| Compound | Symmetry | System | Method | Remark | Result | measured |
|---|---|---|---|---|---|---|
| Mn5Ga6 | Immm | - | MACE-MPA-0 (machine-learned potential) | - | K_0 86 GPa | - |
| LiGeP | P63mc | - | PET-MAD-S 1.6 (machine-learned potential) | - | formation energy from the elements -0.37 eV per atom | - |
| Sr4Al5Si | Amm2, #38 | - | r²SCAN | doubtful: two programs disagree under PBEsol | cell parameter along the b axis 4.800 Å; unit-cell parameter c 27.76 Å; average nearest-neighbor distance at the 3-coordinate Si site 2.526 Å | - |
| MnFeNi6 | P4/mmm, #123 | - | GGA-PBEsol | - | formation energy from the elements -0.09 eV per atom | - |
| C7H9NO2S | P1, #1 | at 1 GPa | DD-RSH-CAM | - | computed band gap E_g 6.93 eV | - |
| lead orthostannate (Pb2SnO4) | Pnma, #62 | - | r²SCAN | - | ρ_calc 7.701 g/cc; mean nearest-neighbour (NN) spacing 2.049 Å; unit-cell edge length a 7.753 Å; cell parameter along the b axis 6.044 Å; unit-cell parameter c 10.99 Å; average nearest-neighbor distance at the 4-coordinate Sn site 1.960 Å | - |
| CsBH2F2 | P1, #1 | - | r²SCAN | - | ΔE vs. Imm2 order -22.00 meV/atom | - |
| CaRuFeP2 | I-4m2, #119 | - | SCAN | - | formation energy from the elements -0.85 eV per atom | - |
| Mo2CrMn | Fm-3m, #225 | - | GGA-PBEsol | doubtful | G_Hill 106.5 GPa; VRH Poisson's ratio 0.333; longitudinal wave speed c_L in a polycrystal 6.694 km/s; polycrystalline transverse sound velocity 3.351 km/s; Debye temperature from elastic constants 475.0 K | - |
| Ta6Al7 | R-3m | -3% uniaxial strain along [11-20] | EAM (force field) | - | ΔE vs. the undeformed cell 4.971 meV/atom; longitudinal stress in uniaxial tension (+) or compression (−) -3.079 GPa | - |
| GeSn3S6Te2 | P3m1, #156 | +2.25% shear strain between [11-20] and [1-100] | rev-vdW-DF2 | - | ΔE vs. the undeformed cell 0.642 meV/atom; shear stress τ 0.423 GPa | - |
| MgLa2ZrO6 | R-3, #148 | +1.5% biaxial strain in the (0001) plane | HSE | - | computed lowest direct bandgap 5.893 eV; median optical transition energy E_med 10.13 eV; ΔE vs. the undeformed cell 6.118 meV/atom; half-trace of the in-plane stress tensor (compression negative) 5.218 GPa | - |
| TaTiSi3C5 | Cm, #8 | +2% uniaxial strain along [001] | r²SCAN | - | mean atomic volume 11.8 Å3/atom | - |
| Co4Pt3Mn2 | C2/m | -3.6% biaxial strain in the (001) plane | GGA-PBEsol | - | maximum distance from Pt to its first-shell neighbors 2.738 Å; relative change in the (001) interplanar spacing 3.186 % | - |
| CsCoS2 | R3m | - | r2SCAN+rVV10 | - | mean atomic volume 20.4 Å3/atom | - |
| Ca2PtCuAl4 | Amm2, #38 | on the lattice of Ba2PtCuAl4 | HSEsol | - | density of states N(E) averaged over approximately E_F ± 0.2 eV 0.405 states/eV per atom | - |
| Sr2LaMn2O7 | I4mm, #107 | spins alternating (110) planes | SOGGA11 | doubtful: it includes the strain energy of another functional's geometry | energy relative to the FM-initialized state 67.00 meV per Mn atom | - |
| ZrIn6 | Fm-3m, #225 | - | MS2 | - | density of states N(E) averaged over approximately E_F ± 0.2 eV 0.518 states/eV per atom | - |
| Mn2CdGa | P4/mmm, #123 | - | SevenNet-l3i5 (machine-learned potential) | - | mean atomic volume 15.5 Å3/atom | - |
| Sr5TaSb3O15 | P3m1, #156 | - | TPSSh | - | computed band gap E_g 2.36 eV | - |
| TaMoW2 | Fm-3m, #225 | - | GGA-PBEsol | - | mean atomic volume 16.0 Å3/atom | - |
| 9R-BaGeO3 | R-3m | - | HSE | - | ρ_calc 6.591 g/cc; mean nearest-neighbour (NN) spacing 2.090 Å; unit-cell edge length a 5.671 Å; unit-cell parameter c 21.00 Å; average nearest-neighbor distance at the 6-coordinate Ge site 1.913 Å | BaGeO3 (hexagonal): density 4.73 g/cm³ |
| Cs2ThCl6 | Fm-3m, #225 | - | HSE06+BSE | doubtful | E_b (lowest direct exciton) 2.126 eV; photon energy of the first optically allowed exciton resonance 4.799 eV; refractive index at 589 nm including excitonic effects 1.772 | - |
| Sr2Co4CuSb3 | P-4m2, #115 | - | GGA-PBEsol | - | mean atomic volume 18.7 Å3/atom | - |
| Nb2Ir2GaBi | I-42d | on the lattice of Nb2Co2GaBi | HSE | doubtful | conduction-band effective mass 0.23 m0 | - |
| SrTeWO6 | P3, #143 | on the lattice of BaTeWO6 | GGA-PBEsol | - | elastic stiffness coefficient c33 51.43 GPa; elastic stiffness coefficient c44 21.72 GPa; VRH Poisson's ratio 0.278; longitudinal wave speed c_L in a polycrystal 3.735 km/s; polycrystalline transverse sound velocity 2.071 km/s; Debye temperature from elastic constants 272.1 K | - |
| Co3Pt2PdNi2 | Pmmm | - | DFT-LDA | - | density of states N(E) averaged over approximately E_F ± 0.2 eV 1.251 states/eV per atom; spin polarization near E_F -68.88 %; maximum local spin moment 1.900 μB | - |
| Sc2MnNi3 | Cmmm, #65 | - | PET-OMat-S (machine-learned potential) | - | formation energy from the elements -0.34 eV per atom | - |
| Mn2Ru3Zn | P-3m1, #164 | - | GGA-PBEsol | - | formation energy from the elements 0.05 eV per atom | - |
| UAsS | P4/nmm, #129 | - | r2SCAN+SOC | - | net spin moment 0.79 μB/atom | saturation moment per atom 0.39 μB (4.2 K, spontaneous moment from easy-axis magnetisation) |
| Ba2BiTaO6 | C2/m | - | SevenNet-0 (machine-learned potential) | - | formation energy from the elements -2.59 eV per atom | - |
| Ba2SrFeO6 | I4/m, #87 | - | OFR2 | - | computed band gap E_g 0.00 eV | - |